## InGaBP3 (P3m1), neutral Va(Ga), 24 atoms/cell
PBE0 results
calculated largest gap near EF: 0.406 eV
calculated energy separation between the highest filled and lowest empty states: 0.000 eV

## ordered SnS1.25Se0.75 (Cm)
PBE0@PBE results
calculated largest gap near EF: 1.967 eV
calculated energy separation between the highest filled and lowest empty states: 1.967 eV
lab value: SnS1.25Se0.75 (alloy, P-3m1): optical gap = 1.71 eV (300 K, piezoreflectance)

## SrTiO3 (Pm), neutral O(i), 30 atoms/cell
PBEsol results
calculated largest gap near EF: 1.871 eV
calculated energy separation between the highest filled and lowest empty states: 1.871 eV
lab value: undoped SrTiO3 (perovskite, Pm-3m): band gap = 3.3 eV

## ordered Al0.25In0.75N (P-43m), Zn(Al), 1 of 4 replaced
PBEsol results
calculated largest gap near EF: 0.266 eV
calculated energy separation between the highest filled and lowest empty states: 0.000 eV